## (001) Pt3Au surface (space group #15), 4.6 Å thick
GGA-PBEsol results
average nearest-neighbor distance ⟨dNN⟩: 2.718 Å
film thickness (nucleus to nucleus): 2.676 Å
minimum interatomic distance: 2.697 Å

## tetragonal PWO
PET-OMat-S (machine-learned potential) results
average volume per atom: 15.8 Å³ per atom
experiment: volume = 15.28 Å³/atom (diffraction)

## Mn2ZnS3 (space group Immm), (001) surface, 16.0 Å film
GGA-PBEsol results
remark: not the ground state
work function φ: 4.24 eV

## ordered Mg0.5Zn0.5Sn2O5 (space group #38), In atom occupying a Sn lattice site (site 1 of 2), 1 in every 12 substituted
GGA-PBE results
remark: doubtful
net spin magnetic moment per cell: 1 μB

## ordered LiTa0.5Nb0.5O3 (space group #146), neutral Nb monovacancy, cell size N_atoms = 40
r²SCAN results
calculated max. energy gap near EF: 2.692 eV
calculated occupied-unoccupied gap: 0.000 eV

## HInO2 (space group Pmn21), (100) surface, 8.2 Å film
GGA-PBEsol results
EA: 4.75 eV

## CsCl-type MnHg (space group Pm-3m), neutral Mn vacancy, 32-atom cell
GGA-PBE results
average outward movement of the atoms coordinating the defect site: -0.133 Å
maximum host-atom displacement: 0.133 Å

## Ge3Si2C3 (space group P3m1)
GGA-PBE results
lattice parameter along the a axis: 3.297 Å
c-axis length: 11.78 Å
crystallographic density Dx: 4.643 g/cm³
average nearest-neighbor distance ⟨dNN⟩: 1.962 Å
minimum interatomic distance: 1.595 Å

## Ga2NP (space group #156)
WC results
average DOS within approximately ±0.2 eV of the Fermi level: 0.079 states/eV per atom

## ordered Ga0.5Al0.5N (space group #156), neutral antisite Ga on the N sublattice (next to 3 Al and 1 Ga), cell size N_atoms = 36
PBE+D4 results
net spin magnetic moment per cell: 2 μB
highest spin moment of any atom: 1.446 μB

## layered hexagonal aluminum nitride (space group #194), neutral N monovacancy, cell size N_atoms = 32
B3LYP results
calculated max. energy gap near EF: 2.841 eV
calculated occupied-unoccupied gap: 0.000 eV
experiment: undoped AlN (wurtzite, P63mc): band gap = 6.2 eV (300 K, direct)

## ordered PbS0.5Te0.5 (space group #166)
MACE-MPA-0 (machine-learned potential) results
average volume per atom: 31.3 Å³ per atom